Simulation summary

carbon, two-dimensional crystal, two layers, parallel, C over a hollow by rev-vdW-DF2 (remark: doubtful) → work function 4.45 eV
2H-tungsten diselenide in P63/mmc by GFN1-xTB (tight binding) → volume 18.9 Å³ per atom; vs experiment: volume 20.26 Å³/atom (diffraction)
strontium peroxide in Cmcm by hybrid DFT (HSE06) → computed band gap 4.44 eV
SrCd2As2 in P-3m1 by MACE-MPA-0 (machine-learned potential) → formation energy -0.64 eV per atom
CeYCu2Zn2P4 in Pm, 1 + 1 superlattice by DFT (LDA) → magnetic moment 0.08 μB per atom
Hf2Mo2CN3 in P3m1 by DFT (PBE) (remark: doubtful) → density of states within about 0.4 eV of the Fermi level 0.611 states/eV per atom
BiSbTe3, two-dimensional crystal by r²SCAN+D4 (remark: doubtful) → electron affinity 4.12 eV
TaWGeSi3 in Cm by DFT (r2SCAN) → computed band gap 0.00 eV
Mn3Cu3Sn2 in P-3m1, 2 + 2 superlattice by DFT (PBE) → volume 14.8 Å³ per atom
Li2CuHgSb2 in P3m1, 4 + 4 superlattice by PBEsol+D3(BJ) → density of states within about 0.4 eV of the Fermi level 0.301 states/eV per atom
thorium nitride bromide in P4/nmm by DFT (LDA) → electron effective mass 0.79 electron masses
NbCr2RuC2 in P4mm by DFT (LDA) → magnetic moment 0.08 μB per atom
Pb2Sn2S2TeSe in Pm, 2 + 2 superlattice by DFT (PBE) → mean distance from Se to its 6 nearest neighbours 3.114 Å, mean distance from Te to its 6 nearest neighbours 3.203 Å
BaEuCoAgAs2 in Pmm2, 1 + 1 superlattice by DFT (PBEsol) → computed band gap 0.00 eV
rock-salt silver chloride in Fm-3m by DFT (LDA) → hole mass (harmonic mean over directions) 0.666 m_e
Hg2TeSe in P3m1, 4 + 4 superlattice by DFT (r2SCAN) → density 7.737 g/cm³, mean distance to the nearest neighbour 2.749 Å, lattice constant a 4.515 Å, lattice constant c 29.55 Å, mean distance from Se to its 4 nearest neighbours 2.718 Å, mean distance from Te to its 4 nearest neighbours 2.820 Å